Q: What does PBEsol give for AlB2PAs2 (Imm2) (5 GPa)?
A: The calculated VBM–CBM gap is 0.37 eV.

Q: What does MS-B86bl give for FeCuS (P4/nmm)?
A: The calculated VBM–CBM gap is 0.00 eV.

Q: What does HSE06 give for half-Heusler NbIrSn (+1.6% (001) biaxial strain, out-of-plane dimension fixed)?
A: The calculated VBM–CBM gap is 1.28 eV.

Q: What does MS-PBEl give for GeC (P42/mnm)?
A: The calculated VBM–CBM gap is 2.36 eV.

Q: What does PBEsol give for IrAsSe (P213)?
A: The calculated VBM–CBM gap is 1.21 eV.

Q: What does HSE06 give for LaMnCoP2 (I-4m2) (on the lattice of SrMnCoP2)?
A: The calculated VBM–CBM gap is 0.00 eV.

Task: estimate the HISS result for LaGa6Si (lanthanum gallium silicide) (P4/mmm) (constrained to the LaGa6Al lattice).
Answer: calculated VBM–CBM gap 0.00 eV

Q: What does vdW-DF-C09 give for GeSi2 (I41/amd) (1.5 GPa)?
A: The calculated VBM–CBM gap is 0.40 eV.

Task: estimate the HSE06 result for In3Al2P2As3 (R3m) (+1% biaxial strain in the (0001) plane, other dimensions held).
Answer: calculated VBM–CBM gap 1.16 eV

Q: What does HSE06 give for HfFe4Pd intermetallic (F-43m) (shear strain of +6.75% between the [110] and [001] directions)?
A: The calculated VBM–CBM gap is 0.00 eV.

Task: estimate the vdW-DF3-opt1 result for Ga2AlN3 (gallium aluminum nitride) (P3m1).
Answer: calculated VBM–CBM gap 2.25 eV
When Ga2AlN3 (alloy, P63mc) is measured, the band gap is 4.09 eV (film, photoluminescence peak).

Q: What does r2SCAN give for orthorhombic WO3 (Pbcn)?
A: The calculated VBM–CBM gap is 1.90 eV.
As measured, WO3 (P21/c) has a band gap of 2.8 eV (n-type).